Simulation summary

Mo₂W in Fmmm, +1% biaxial strain in the (100) plane by DFT-PBE => a 3.148 Å, b lattice parameter 4.527 Å, cell length c 13.60 Å, calculated density 12.88 g/cc, average nearest-neighbour interatomic distance 2.755 Å, shortest center-to-vertex distance in the Mo coordination polyhedron 2.754 Å
Cr₂Si₂Th in I4/mmm by DFT-PBEsol => heat of formation -0.46 eV/atom
NaNbS₂ in P6₃/mmc, +1.5% biaxial strain in the (11-20) plane by CHGNet 0.3.0 (machine-learned potential) => average volume per atom 18.4 Å3/atom [observed: unstrained NaNbS2 (P63/mmc): volume 17.81 Å³/atom (diffraction)]
RuNiCo2 in P4/mmm by DFT-PBEsol => density of states within about 0.2 eV of the Fermi energy 1.398 states/eV per atom, average Fermi velocity 2.747 10⁵ m/s, DOS spin polarization near EF 5.45 %, largest local magnetic moment (spin contribution) 1.216 μ_B, ħω_p (directional average) 6.159 eV, Drude plasma frequency for light polarized in the basal plane 6.157 eV
CoNiSi₄ in Imma by SevenNet-0 (machine-learned potential) => heat of formation -0.44 eV/atom
AlV in P-6m2, +1.5% biaxial strain in the (0001) plane by DFT (LDA) => density of states within about 0.2 eV of the Fermi energy 0.705 states/eV per atom, strain energy per atom 6.825 meV per atom, half-trace of the in-plane stress tensor (compression negative) 5.026 GPa
BrF3 in Cmc21, -0.5% biaxial strain in the (001) plane by PBE+D3 => theoretical smallest valence-to-conduction band gap at the same k-point 2.307 eV
Co3Ni5B4 in Amm2, -1% biaxial strain in the (001) plane by PET-OMat-S (machine-learned potential) => strain energy per atom 2.422 meV per atom, half-trace of the in-plane stress tensor (compression negative) -4.540 GPa
HfNbO₆Sr₂ in P4/mmm by MACE-MPA-0 (machine-learned potential) => average volume per atom 13.9 Å3/atom
AlGa₂InO₆ in Cm, +0.8% biaxial strain in the (001) plane by DFT-PBE => average volume per atom 11.8 Å3/atom
Al₆NiPt₃ in P3m1 by DFT-PBE => density of states within about 0.2 eV of the Fermi energy 0.191 states/eV per atom
AlF₆KNi in Imma by PBE+U => a 7.097 Å, b lattice parameter 7.131 Å, cell length c 10.05 Å
trigonal Te in P3₁21, at 3 GPa by PBE+D3(BJ) => softest optical mode frequency at q = 0 (negative if unstable) 78.60 1/cm
CInZr₂ MAX phase, +1% biaxial strain in the (0001) plane by DFT (LDA) => strain energy per atom 2.760 meV per atom, half-trace of the in-plane stress tensor (compression negative) 2.992 GPa
Cu3Al2S6 in R3 by DFT-r2SCAN => heat of formation -0.69 eV/atom
ordered Zr₀.₂₅Ti₀.₇₅O₂ in C222 by r2SCAN+rVV10 (remark: doubtful) => hole conductivity effective mass (directional harmonic mean) 2.355 m₀
InSc3O6 in R3 by DFT (LDA) (remark: doubtful: it includes the strain energy of another functional's geometry) => heat of formation -3.37 eV/atom
rhombohedral BaTiO3 in R3m, +1.6% biaxial strain in the (10-10) plane, other dimensions held by SCAN => theoretical smallest valence-to-conduction band gap at the same k-point 3.648 eV [observed: unstrained BaTiO3 (tetragonal, P4mm): smallest direct gap 3.05 eV (single crystal, 298 K, from k^2 extrapolation, optical absorption edge)]
ordered Cd₀.₂₅Zn₀.₇₅O, sheet by DFT-HSE06 (remark: doubtful) => conduction band minimum below the vacuum level 3.82 eV
Al₃Ni in I4/mmm by EAM (force field) => average volume per atom 15.4 Å3/atom
Bi₃S₃SbTe₃ in R3m, +1% uniaxial strain along [1-100] by PBE+D3(BJ) => average volume per atom 28.8 Å3/atom
CuO₄Sn₂Zn in P4mm by DFT-r2SCAN (remark: doubtful: it includes the strain energy of another functional's geometry) => heat of formation -1.12 eV/atom
Bi₂CoNiSi₂ in R3m by DFT-PBE => density of states within about 0.2 eV of the Fermi energy 0.531 states/eV per atom
Hf₂NbTe₈Zr in P3̄m1 by DFT-PBE => density of states within about 0.4 eV of the Fermi energy 0.412 states/eV per atom